First-principles data

InNbOCl4 (space group No. 5) / r2SCAN with spin–orbit coupling / bandgap (r2SCAN, SOC included): 1.26 eV
TiSbO3Cl (space group No. 12) / r2SCAN with spin–orbit coupling / bandgap (r2SCAN, SOC included): 1.90 eV
Ca3BiN (space group No. 194) / r2SCAN with spin–orbit coupling / bandgap (r2SCAN, SOC included): 0.67 eV
LiCd2AlTe4 (space group No. 82) / r2SCAN with spin–orbit coupling / bandgap (r2SCAN, SOC included): 1.77 eV
Li8CeSe6 (space group No. 148) / r2SCAN with spin–orbit coupling / bandgap (r2SCAN, SOC included): 1.04 eV
CsLiSnCl6 (space group No. 149) / r2SCAN with spin–orbit coupling / bandgap (r2SCAN, SOC included): 3.62 eV
Ra2HIO6 (space group No. 8) / r2SCAN with spin–orbit coupling / bandgap (r2SCAN, SOC included): 2.94 eV
K2Cd(SeO3)2 (space group No. 166) / r2SCAN with spin–orbit coupling / bandgap (r2SCAN, SOC included): 4.48 eV [lab value: band gap 4.77 eV (powder, UV-vis diffuse reflectance)]
LiCuGa2Te4 (space group No. 82) / r2SCAN with spin–orbit coupling / bandgap (r2SCAN, SOC included): 1.07 eV
CrN2 (space group P-6m2) / r2SCAN with spin–orbit coupling / bandgap (r2SCAN, SOC included): 0.55 eV
Na2YScTe4 (space group No. 10) / r2SCAN with spin–orbit coupling / bandgap (r2SCAN, SOC included): 0.89 eV
C3H9N3O2 (space group No. 19) / r2SCAN with spin–orbit coupling / bandgap (r2SCAN, SOC included): 5.22 eV
K2Pd(SeO4)2 (space group No. 2) / r2SCAN with spin–orbit coupling / bandgap (r2SCAN, SOC included): 2.13 eV
KBaCuBr4 (space group No. 11) / r2SCAN with spin–orbit coupling / bandgap (r2SCAN, SOC included): 2.88 eV
CsRbSiTe2Se (space group No. 12) / r2SCAN with spin–orbit coupling / bandgap (r2SCAN, SOC included): 1.79 eV
ordered CsNa0.5Li0.5Se (space group No. 72) / r2SCAN with spin–orbit coupling / bandgap (r2SCAN, SOC included): 2.75 eV
CuSbS3 (space group R-3) / r2SCAN with spin–orbit coupling / bandgap (r2SCAN, SOC included): 0.28 eV
Rb4Ag2BiAs (space group No. 38) / r2SCAN with spin–orbit coupling / bandgap (r2SCAN, SOC included): 1.20 eV
NbOCl3 (space group P-421m) / r2SCAN with spin–orbit coupling / bandgap (r2SCAN, SOC included): 3.15 eV
YAcO2Se (space group No. 99) / r2SCAN with spin–orbit coupling / bandgap (r2SCAN, SOC included): 3.25 eV
Lu2WO6 (space group No. 15) / r2SCAN with spin–orbit coupling / bandgap (r2SCAN, SOC included): 2.64 eV
C11H16Cl2N2O2Zn (space group P-1) / r2SCAN with spin–orbit coupling / bandgap (r2SCAN, SOC included): 2.74 eV
GeSiS3 (space group P21/c) / r2SCAN with spin–orbit coupling / bandgap (r2SCAN, SOC included): 2.38 eV
Na2BeGeSe4 (space group I-4) / r2SCAN with spin–orbit coupling / bandgap (r2SCAN, SOC included): 2.35 eV